First-principles data

Task: estimate the r2SCAN+rVV10 result for Y5Sb4Te [Immm].
Answer: formation energy from the elements -1.47 eV/atom

Q: What does DFT (r2SCAN) give for ZrIr6Al5 [Cmmm]?
A: The formation energy from the elements is -0.99 eV/atom.

Task: estimate the DFT (r2SCAN) result for Ru3Mo [Imm2].
Answer: σ_abs/V for a small spherical nanoparticle in water at λ = 400–700 nm 6.3 μm²/μm³ and σ_abs/V for a small spherical nanoparticle in water at λ = 700–1350 nm 2.8 μm²/μm³

Task: estimate the DFT (r2SCAN) result for BiGaAg2 [R-3m].
Answer: mean Bader charge on silver atoms -0.20 e, mean Bader charge on gallium atoms 0.25 e and mean Bader charge on bismuth atoms 0.16 e

Task: estimate the r2SCAN+rVV10 result for Co(NH3)6(SeCN)Cl2 [C2/m].
Answer: cell volume per atom 9.4 Å^3/atom
In the lab, it shows a volume of 9.90 Å³/atom (293 K, diffraction).

Task: estimate the r2SCAN+rVV10 result for HfGeCl6 [P-31c].
Answer: m_e* in the ab plane 11 m₀ and effective mass of electrons along the crystallographic c axis 35 m₀

Q: What does r2SCAN+rVV10 give for telluronevskite (Bi3TeSe2)?
A: The formation energy from the elements is -0.32 eV/atom.

Task: estimate the r2SCAN+U shifted to the HSE06 gap result for FeNiNaF6 [P-31c].
Answer: photon energy at which the direct absorption coefficient reaches 1 μm⁻¹ 4.44 eV, calculated onset energy in excess of the band gap E_g 0.03 eV, photon energy at which the direct absorption coefficient reaches 10 μm⁻¹ 4.45 eV, absorption coefficient at 589 nm from direct transitions 0.00 per μm and ideal PCE at 0.5 μm absorber thickness (direct transitions only) 0.0 %